Compound, Space group, Functional, Remark, Bulk modulus [GPa], lab value
Cr3Si-type trimolybdenum silicide, -, PBE+D3, -, 268, -
A15 niobium-tin, "Pm-3n, no. 223", optB86b-vdW, -, 173, "bulk modulus 165 GPa (A15, 35 K, adiabatic)"
α-copper indium diselenide, -, r2SCAN+D4, -, 64, bulk modulus 72 GPa (X-ray diffraction in a diamond anvil cell)
B2 cobalt aluminide, "Pm-3m, no. 221", revPBE+D3, -, 202, bulk modulus 162 GPa
D03 Fe3Ga, Fm-3m, DFT-PBEsol, -, 206, -
CaB3O3(OH)5·4H2O, P21/c, RPBE, it relaxed far from the starting structure, 12, -
zircon (ZrSiO4), -, MS2, -, 223, "bulk modulus 224.5 GPa (single crystal, isothermal)"
h-lutetium manganite, "P6_3cm, no. 185", vdW-DF2, -, 151, -
Cs2HgCl4 (cesium tetrachloromercurate), "Pnma, no. 62", "r2SCAN+D3, Reuss's bound, as under hydrostatic pressure", -, 11, -
Ti2GeC MAX phase, -, PBE0, -, 175, bulk modulus 211 GPa (MAX phase)
gray As, R-3m, DFT-PBE, -, 39, bulk modulus 63.1 GPa (298 K)
CsCl-type LaAg, -, r2SCAN+rVV10, -, 58, "bulk modulus 48.9 GPa (270 K, from measured elastic constants)"